DFT results

We ran Stillinger-Weber (force field) on CdZn3S3Se (R3m) (-0.5% uniaxial strain along [0001]) and found that its energy difference ΔE with respect to the unstrained lattice is 0.186 meV atom⁻¹ and its uniaxial stress (+ tensile, − compressive) is -0.549 GPa.

We ran PBEsol on Zr2Hf3N5 (I4/mmm) and found that its calculated E_gap is 0.00 eV.

When SiGe (P3m1) is calculated with GFN1-xTB (tight binding) (remark: without LO-TO splitting), the maximum zone-center phonon frequency (no LO-TO splitting) is 386 1/cm. Measurements on Si0.5Ge0.5 (diamond-type random alloy, Fd-3m) find a highest zone-centre phonon of 490 cm⁻¹ (film, 300 K, Raman scattering).

When ZnAl6SnN8 (Pm) (-1.5% uniaxial strain along [010]) is calculated with PBE, the harmonic average of the effective mass of holes over crystal directions is 0.714 m0, the energy difference ΔE with respect to the unstrained lattice is 2.272 meV atom⁻¹ and the uniaxial stress (+ tensile, − compressive) is -4.209 GPa.

When a nanosheet of GeBiSbTe4 (+2% biaxial strain in its plane) is calculated with r²SCAN+rVV10 (remark: doubtful: it includes the strain energy of another functional's geometry), the energy difference ΔE with respect to the unstrained lattice is 13.26 meV atom⁻¹.

When TaW4GeSi9 (I4mm) (+0.5% biaxial strain in the (001) plane) is calculated with PBE, the cell volume per atom is 14.2 Å^3/atom.

When EuRe2SiC (Cmcm) is calculated with PBE+U, the cell volume per atom is 16.3 Å^3/atom.

When Bi3Sb3Se4S2 (P3m1) is calculated with r²SCAN+D3(BJ), the ΔEf is -0.25 eV per atom.

We ran r2SCAN on Sc2O2Te (I4/mmm) and found that its cell volume per atom is 16.3 Å^3/atom.

When Sc2GaAlO6 (R3) is calculated with MACE-MPA-0+D3(BJ) (machine-learned potential), the VRH shear modulus G is 90.80 GPa, the VRH Young's modulus is 233.7 GPa, the elastic stiffness constant C11 is 350.6 GPa, the elastic stiffness constant C12 is 164.8 GPa, the elastic stiffness constant C13 is 105.3 GPa and the elastic stiffness constant C33 is 240.9 GPa.

When Cs2CuScCl6 (P-3m1) is calculated with PET-OMat-S (machine-learned potential), the cell volume per atom is 29.6 Å^3/atom.

We ran AM05 on LaBiAl2O6 (R32) and found that its electron effective mass m* is 0.32 m0.